Calculated properties

Sn3GeSi8 (P3m1) by HISS → calculated max. energy gap near EF 0.680 eV, calculated occupied-unoccupied gap 0.680 eV
Ga6Al2P3As5 (Pm, monoclinic) by DD-r²SCANH → calculated max. energy gap near EF 2.006 eV, calculated occupied-unoccupied gap 2.006 eV
Mg2Zn2S3Se (Pm), Te substituting for S (site 1 of 3), 1 in 12 by HSE06 → calculated max. energy gap near EF 3.246 eV, calculated occupied-unoccupied gap 3.246 eV
In2Si2O7 (C2/m, monoclinic), point defect C_O (site 3 of 3), 1 in every 28 substituted by HSE06 (remark: doubtful: the cell isn't fully relaxed) → calculated max. energy gap near EF 2.627 eV, calculated occupied-unoccupied gap 2.627 eV, total spin moment per cell 2 μ_B, max. atomic spin moment ms 0.956 μ_B
β-GaS (P63/mmc, hexagonal), point defect Ca_Ga, 1 in every 16 substituted by B3PW91 → calculated max. energy gap near EF 1.543 eV, calculated occupied-unoccupied gap 1.543 eV, total spin moment per cell 1 μ_B, max. atomic spin moment ms 0.230 μ_B [measured: undoped GaS (P63/mmc): band gap 2.5 eV]
Ga3Al3PAs5 (P1, triclinic) by r2SCAN → calculated max. energy gap near EF 1.628 eV, calculated occupied-unoccupied gap 1.628 eV
magnesium zinc oxide (Mg3Zn5O8) (Fmm2, orthorhombic) by HSE12 → calculated max. energy gap near EF 3.671 eV, calculated occupied-unoccupied gap 3.671 eV
SrH4O2I2 (C2/m), Se substituting for I, 1 in 6 by HSE06 → calculated max. energy gap near EF 2.906 eV, calculated occupied-unoccupied gap 1.879 eV, total spin moment per cell 1 μ_B, max. atomic spin moment ms 0.634 μ_B
SiO2 (I-42d, tetragonal), point defect Mg_Si, 1 in every 16 substituted by PBEsol+D3(BJ) → calculated max. energy gap near EF 5.471 eV, calculated occupied-unoccupied gap 0.297 eV [measured: undoped SiO2 (amorphous): band gap 9.3 eV (photoconductivity)]
indium aluminum phosphide (In4Al3P7) (R3m, rhombohedral), point defect C_P (site 4 of 7), 1 in every 21 substituted by SG4 → calculated max. energy gap near EF 0.743 eV, calculated occupied-unoccupied gap 0.000 eV
Ge2SeTe, 2D sheet, +0.75% in-plane biaxial strain by HSE06 → calculated max. energy gap near EF 1.000 eV, calculated occupied-unoccupied gap 1.000 eV
Na2Ba2UO2S4 (P-1, triclinic) by PBEsol+D4 → calculated max. energy gap near EF 1.306 eV, calculated occupied-unoccupied gap 1.306 eV
Lu2Si2O7 (C2/m) by vdW-DF-cx → calculated max. energy gap near EF 4.741 eV, calculated occupied-unoccupied gap 4.741 eV [measured: optical gap 7.15 eV (10 K, exciton peak in synchrotron VUV luminescence excitation)]
mercury zinc telluride (HgZn2Te3) (Cm, monoclinic), point defect Cl_Te (site 1 of 6), 1 in every 18 substituted by HSE06 → calculated max. energy gap near EF 1.198 eV, calculated occupied-unoccupied gap 0.000 eV
magnesium copper tin selenide (MgCu2SnSe4) (Pmn21, orthorhombic) by r2SCAN → calculated max. energy gap near EF 0.808 eV, calculated occupied-unoccupied gap 0.289 eV
barium tungsten oxide (BaWO4) (C2/c, monoclinic), point defect Ir_W, 1 in every 4 substituted by HSE06 → calculated max. energy gap near EF 1.832 eV, calculated occupied-unoccupied gap 1.832 eV, total spin moment per cell 1 μ_B, max. atomic spin moment ms 0.398 μ_B